Q: What does DFT-HSE06 give for Cs₃Na₃As₂ in R3̄m?
A: The computed widest band gap in the vicinity of the Fermi level is 0.770 eV and the computed gap between the highest occupied and lowest unoccupied levels is 0.770 eV.

Q: What does BEEF-vdW give for CaH₁₂O₆Cl₂ in P321?
A: The computed widest band gap in the vicinity of the Fermi level is 4.901 eV and the computed gap between the highest occupied and lowest unoccupied levels is 4.901 eV.

Q: What does DD-r2SCANH give for HfZrPtSe₆ in Cm?
A: The computed widest band gap in the vicinity of the Fermi level is 1.245 eV and the computed gap between the highest occupied and lowest unoccupied levels is 1.245 eV.

Q: What does AK13 give for an iridium-on-tungsten substitution in Ba₃W₂O₉ in R3̄c (on 1 of 4 sublattice sites)?
A: The computed widest band gap in the vicinity of the Fermi level is 1.869 eV and the computed gap between the highest occupied and lowest unoccupied levels is 1.328 eV.

Q: What does DFT-HSE06 give for CaSc₂SiN₄ in Cmcm?
A: The computed widest band gap in the vicinity of the Fermi level is 2.191 eV and the computed gap between the highest occupied and lowest unoccupied levels is 2.191 eV.

In the lab, ZnSnO3 (R-3) shows a band gap of 3.7 eV (powder, optical absorption).
Q: What does DFT-PBEsol give for ilmenite ZnSnO₃?
A: The computed widest band gap in the vicinity of the Fermi level is 1.408 eV and the computed gap between the highest occupied and lowest unoccupied levels is 1.408 eV.

Q: What does DFT-HSE06 give for CdHgS₂ in Pna2₁?
A: The computed widest band gap in the vicinity of the Fermi level is 1.295 eV and the computed gap between the highest occupied and lowest unoccupied levels is 1.295 eV.

Q: What does B3LYP give for an iodine-on-selenium substitution (next to 3 Ti) in TiSn₂S₂Se₄ in P3̄m1 (on 1 of 16 sublattice sites)?
A: The computed widest band gap in the vicinity of the Fermi level is 0.456 eV and the computed gap between the highest occupied and lowest unoccupied levels is 0.000 eV.

Q: What does DFT-HSE06 give for a phosphorus-on-sulfur substitution in Be₂Zn₃SSe₄ in I4̄m2 (on 1 of 5 sublattice sites)?
A: The computed widest band gap in the vicinity of the Fermi level is 1.952 eV, the computed gap between the highest occupied and lowest unoccupied levels is 0.668 eV, the net spin magnetization integrated over the cell is 1 μB and the maximum local spin moment is 0.345 μB.

Q: What does DFT-HSE06 give for a tin-on-phosphorus substitution (next to 3 Al and 1 Ga) in Ga₂AlPSb₂ in P1 (on 1 of 6 sublattice sites)?
A: The computed widest band gap in the vicinity of the Fermi level is 0.587 eV and the computed gap between the highest occupied and lowest unoccupied levels is 0.000 eV.

Task: estimate the GW (G0W0 from r2SCAN) result for wurtz-stannite Ag₂CdSnS₄.
Answer: computed widest band gap in the vicinity of the Fermi level 1.000 eV and computed gap between the highest occupied and lowest unoccupied levels 1.000 eV

Task: estimate the HISS result for Cs₃GeF₇ in P4/mbm.
Answer: computed widest band gap in the vicinity of the Fermi level 8.024 eV and computed gap between the highest occupied and lowest unoccupied levels 8.024 eV

Experiment gives undoped BaZrO3 (perovskite, Pm-3m) a band gap of 5.0 eV (powder, optical spectroscopy).
Q: What does mBEEF give for a gold-on-zirconium substitution in BaZrO₃ in I4/mcm (on 1 of 8 sublattice sites)?
A: The computed widest band gap in the vicinity of the Fermi level is 1.493 eV and the computed gap between the highest occupied and lowest unoccupied levels is 0.000 eV.

Q: What does DFT-r2SCAN give for CuIrS₂ in P2₁/m?
A: The computed widest band gap in the vicinity of the Fermi level is 1.051 eV and the computed gap between the highest occupied and lowest unoccupied levels is 1.051 eV.

Q: What does DFT-r2SCAN give for As substituting for Se (next to 1 Cd and 3 Zn) in Cd3Zn2S2Se3 in Cm (1 in 9) (remark: doubtful: the moment doesn't fit the electron count, so bands are partly filled on this k-mesh)?
A: The computed widest band gap in the vicinity of the Fermi level is 1.019 eV and the computed gap between the highest occupied and lowest unoccupied levels is 0.000 eV.

Task: estimate the DFT-r2SCAN result for Y₂Sc₄AlN₇ in R3̄m.
Answer: computed widest band gap in the vicinity of the Fermi level 0.435 eV and computed gap between the highest occupied and lowest unoccupied levels 0.435 eV